{"formula": "Ti2RhAl3", "sg": "P3m1, No. 156", "xc": "HSE", "calculated bandgap [eV]": 0.00}
{"formula": "Pt2Ge", "sg": "P63/mmc", "case": "on the lattice of Ni2Ge", "xc": "GGA-PBEsol", "N(E) within ~0.2 eV of E_F [states/eV per atom]": 0.404}
{"formula": "CuAgGeS2Te", "sg": "Cm, No. 8", "case": "(010) in-plane biaxial strain of -1.5%", "xc": "PET-MAD-S 1.6 (machine-learned potential)", "remark": "without LO-TO splitting", "highest Γ-point phonon frequency [1/cm]": 370}
{"formula": "HfPt2Au", "sg": "I4/mmm, No. 139", "case": "(001) in-plane biaxial strain of +1%", "xc": "PET-MAD-S 1.6 (machine-learned potential)", "mean atomic volume [Å³/atom]": 16.9}
{"formula": "InGaP2", "sg": "P3m1", "case": "at 1 GPa", "xc": "GGA-PBEsol", "remark": "without LO-TO splitting", "highest Γ-point phonon frequency [1/cm]": 359, "expt.": "InGaP2 (alloy, F-43m) at ambient pressure: highest zone-centre phonon = 372 cm⁻¹ (infrared transmission)"}
{"formula": "Sr2ZnO3", "sg": "Pnma, No. 62", "case": "(100) in-plane biaxial strain of +2%", "xc": "HSE", "calculated lowest direct band-gap energy E_dir [eV]": 4.135}
{"formula": "LiMoOsAl", "sg": "F-43m, No. 216", "xc": "r2SCAN+SOC", "N(E) within ~0.2 eV of E_F [states/eV per atom]": 0.107}
{"formula": "NaLiTeO4", "sg": "I-4, No. 82", "xc": "r²SCAN", "mean atomic volume [Å³/atom]": 16.1}
{"formula": "Au5Sn", "sg": "R32, No. 155", "xc": "r2SCAN-L", "formation energy per atom [eV per atom]": -0.01, "expt.": "formation enthalpy = -34.8 kJ/mol (ζ′, hcp)"}
{"formula": "Y6C3SeS2", "sg": "C2/m, No. 12", "xc": "HISS", "calculated bandgap [eV]": 0.76}
{"formula": "TaVSi2P2", "sg": "P4mm, No. 99", "case": "in the TaVSi2As2 lattice", "xc": "AM05", "N(E) within ~0.2 eV of E_F [states/eV per atom]": 0.298}
{"formula": "K2TiWN4", "sg": "I-4, No. 82", "xc": "GGA-PBEsol", "mean atomic volume [Å³/atom]": 17.2}
{"formula": "RbIrS2", "sg": "R-3m, No. 166", "xc": "GGA-PBEsol", "frequency of the lowest Γ-point optical mode (negative values denote imaginary frequencies) [1/cm]": 79.30, "mean κ_lat (T = 300 K) [W/m-K]": 11.12, "in-plane (⊥ c) lattice thermal conductivity at 300 K [W/m-K]": 14.97, "lattice thermal conductivity κ_L along c at 300 K [W/m-K]": 3.429, "lattice thermal conductivity (κ_xx + κ_yy + κ_zz)/3 at 300 K with one isotope per element [W/m-K]": 11.38}
{"formula": "ZnBiAsSe", "sg": "R3m, No. 160", "xc": "HSE", "calculated lowest direct band-gap energy E_dir [eV]": 0.635, "harmonic mean of the directional hole effective masses [m_0]": 0.299}
{"formula": "PbTe", "sg": "Pnma", "case": "on the lattice of TiTe", "xc": "HSE", "calculated bandgap [eV]": 0.00, "expt.": "unstrained PbTe (Fm-3m): band gap = 0.31 eV (direct)"}
{"formula": "FeIr7", "sg": "Fm-3m, No. 225", "xc": "GGA-PBEsol", "remark": "not the ground state", "DOS spin polarization near E_F [%]": 26.01, "G_H [GPa]": 212.5, "E_VRH [GPa]": 527.2, "C11 [GPa]": 554.9, "C12 [GPa]": 230.1, "C44 [GPa]": 254.4}
{"formula": "Sc2InGaO6", "sg": "P-3m1, No. 164", "xc": "DFT-LDA", "remark": "doubtful: it includes the strain energy of another functional's geometry", "formation energy per atom [eV per atom]": -2.81}
{"formula": "PdCu3", "sg": "P63/mmc", "xc": "HSE", "mean atomic volume [Å³/atom]": 12.8, "expt.": "PdCu3 (P4/mmm): volume = 12.50 Å³/atom (diffraction)"}
{"formula": "Sc2InC", "sg": "R-3m, No. 166", "xc": "r²SCAN", "remark": "without LO-TO splitting", "highest Γ-point phonon frequency [1/cm]": 510}
{"formula": "CoAg2Cu", "sg": "P4/mmm, No. 123", "xc": "PBEsol+SOC", "magnetization M [μ_B/atom]": 0.44}
{"formula": "MnAgGa", "sg": "P6_3/mmc, No. 194", "case": "in the MnCuGa lattice", "xc": "GGA-PBEsol", "nearest-neighbor distance averaged over all atoms [Å]": 2.448, "average nearest-neighbor distance at the 11-coordinate Ag site [Å]": 2.593}
{"formula": "WNbRuNi", "sg": "Pmmm", "xc": "PET-OMat-S (machine-learned potential)", "remark": "without LO-TO splitting", "highest Γ-point phonon frequency [1/cm]": 251}
{"formula": "Na2HgCl4", "sg": "Cmmm", "xc": "BEEF-vdW", "remark": "doubtful", "harmonic mean of the directional hole effective masses [m_0]": 2.199}
{"formula": "KLaHf2O6", "sg": "C2/m, No. 12", "xc": "GGA-PBEsol", "remark": "doubtful: two programs disagree under PBEsol", "formation energy per atom [eV per atom]": -3.15}
{"formula": "Al3GaP2As2", "sg": "Pmm2, No. 25", "xc": "r2SCANh", "calculated bandgap [eV]": 2.23}
{"formula": "disodium peroxide", "sg": "P4_2/mnm, No. 136", "xc": "HSE", "mean atomic volume [Å³/atom]": 15.2, "expt.": "NaO (P-62m): volume = 12.48 Å³/atom (diffraction)"}
{"formula": "Na4HgP2", "sg": "R-3m, No. 166", "xc": "evGW0@r2SCAN", "calculated lowest direct band-gap energy E_dir [eV]": 2.204}
{"formula": "Ti2ZnGe", "sg": "I4/mmm, No. 139", "xc": "GGA-PBEsol", "Θ_D (elastic) [K]": 443.9}
{"formula": "CN2OS2", "sg": "P212121", "xc": "r2SCAN+D3(BJ)", "unit cell dimension b [Å]": 9.387, "length of lattice vector c [Å]": 10.47, "crystal density [g/cc]": 1.906, "nearest-neighbor distance averaged over all atoms [Å]": 1.408, "minimum first-shell coordination distance d_min of O [Å]": 1.465, "distance from O to its farthest first-shell neighbor [Å]": 1.465}
{"formula": "CaMg2Ni2", "sg": "I4/mmm, No. 139", "xc": "SCAN", "mean atomic volume [Å³/atom]": 18.6}
{"formula": "TaRh2Al3", "sg": "P4/mmm, No. 123", "xc": "HSE", "calculated bandgap [eV]": 0.00}
{"formula": "K3RbBeP2", "sg": "R3m, No. 160", "xc": "r2SCAN+D3(BJ)-ATM", "orientationally averaged electronic relative permittivity ε_r,∞": 4.008, "static refractive index n(0) averaged over directions": 2.002}